Calculated properties

1. CsCl-type cobalt aluminide: DFT-r2SCAN ΔEf -0.55 eV atom⁻¹ [experiment: formation enthalpy -110 kJ/mol, or -0.56 eV/atom (thermochemical measurement)]
2. trigonal Rb₂PtSi₂ (space group P3̄m1, trigonal): SevenNet-l3i5+D3(BJ) (machine-learned potential) ΔEf 0.24 eV atom⁻¹